1. AlTaO4 (Pbcn): r²SCAN, at 300 K with vibrations mean atomic volume at room temperature (r²SCAN, lattice vibrations included) 10.10 Å3/atom [experimental value: volume 10.06 Å³/atom (diffraction)]
2. ordoñezite (zinc antimonate), temperature: 300: HSE06 HSE06 κph(300 K) along the crystallographic c axis from the Peierls–Boltzmann equation 20.06 W m-1 K-1
3. HgZnSi2As3P (P1): r²SCANh atomic volume 21.9 Å3/atom
4. MoWTe2S2 (Pmn21): r²SCAN+rVV10 magnetic moment per atom 0.00 μB/atom
5. Si2ON2 (Cmc21): r2SCAN theoretical density 2.81 g cm⁻³, energy relative to competing phases -31 meV atom⁻¹ [experimental value: density 2.84 g/cm³ (sinoite, calculated from X-ray cell)]
6. BaCuAs2O7 (P21/c): Boltzmann equation in r²SCAN+U (remark: without scattering by spins) lattice thermal conductivity anisotropy κ_max/κ_min at room temperature (r2SCAN+U, BTE) 2.21, lattice thermal conductivity along the least conductive direction at room temperature (BTE, r2SCAN+U) 1.07 W m-1 K-1, r2SCAN+U direction-averaged lattice thermal conductivity κL at room temperature 1.90 W m-1 K-1
7. Li3GeAs3Te7 (P1): r2SCAN theoretical density 5.22 g cm⁻³, E_coh per atom 2.72 eV atom⁻¹
8. VSn5Mg5LiN12 (Pc): r²SCAN with the gap of HSE06, with independent particles k_film(193 nm) 1.29, thin-film refractive index (n) at λ = 193 nm 2.34
9. TaHfN2 (P4/mmm): r²SCAN, from the Fermi surface mean plasma frequency 9.77 eV
10. InZn2Ti (P4/mmm): r2SCAN shear modulus 65 GPa, elastic modulus 161 GPa
11. PdHgBa2O4 (P4/mmm): r²SCAN+rVV10 enthalpy of formation -1.76 eV atom⁻¹
12. ZrK2Sb2Se6 (C2/m): r²SCAN+rVV10 enthalpy of formation -1.02 eV atom⁻¹
13. AuMnBiO5 (Pbam), temperature: 300: r²SCAN+U four-phonon contribution to the total scattering rate of heat-carrying phonons at room temperature (BTE, r2SCAN+U) 7.4 %, MFP above which phonons contribute half of κL at room temperature from the Boltzmann transport equation with r²SCAN+U 20.6 nm
14. Ru2TiGe (P63/mmc): r2SCAN theoretical density 8.83 g cm⁻³, energy relative to competing phases 437 meV atom⁻¹, E_coh per atom 5.62 eV atom⁻¹, total density of states (TDOS) at EF 1.07 per eV per atom
15. Ba3Li2Te2F4 (I4/mmm): HSEsol atomic volume 22.6 Å3/atom
16. γ-SnF2 (P41212): r²SCAN+rVV10 ¹¹⁹Sn QS 1.78 mm/s
17. Ga3BN4 (Cm): r²SCAN with independent particles and HSE06's gap, at long wavelengths independent-particle birefringence Δn in the long-wavelength limit 0.039, static refractive index in the independent-particle approximation 2.22
18. CuLi2Sb (F-43m): HSE06 theoretical Eg^dir 1.93 eV
19. Mg3Pb2Sr2Tl2Ge4Se16 (I-42d): HSE06 theoretical bandgap energy 2.40 eV
20. CsSbTeSe3 (P-1), temperature: 300: Boltzmann equation in r²SCAN+rVV10 direction-averaged lattice thermal conductivity κL at room temperature from dispersion-corrected r2SCAN 0.41 W m-1 K-1, lattice thermal conductivity along the least conductive direction at room temperature (BTE, r2SCAN) 0.36 W m-1 K-1, r2SCAN Boltzmann-transport lattice thermal conductivity anisotropy (highest/lowest direction) at room temperature 1.30, r2SCAN BTE mode-averaged phonon linewidth normalized by frequency at room temperature 6.30 %, fraction of the phonon thermal conductivity carried by interband tunneling at room temperature (r2SCAN BTE) 33.35 %
21. Mo3Nb5 (Im-3m), spin-orbit: if heavy: isotropic Eliashberg theory in r²SCAN superconducting transition temperature from isotropic Eliashberg theory 0.9 K
22. DyNaS2 (R-3m): r²SCAN+rVV10 with independent particles and HSE06's gap Vd 16.1, difference in optical absorption threshold between polarizations 0.01 eV, independent-particle electronic dielectric constant 4.94, theoretical maximum solar cell efficiency for a film 500 nm thick 0.0 %, abs. coeff. (589 nm) 0.00 per μm
23. Al3MgSi4 (Im-3m): r2SCAN enthalpy of formation 0.36 eV atom⁻¹
24. In2Zn4As3I5 (Pmm2): an optimally tuned hybrid (PBE-based, with a spin-orbit correction) theoretical direct–fundamental bandgap difference (optimally tuned hybrid functional) 0.00 eV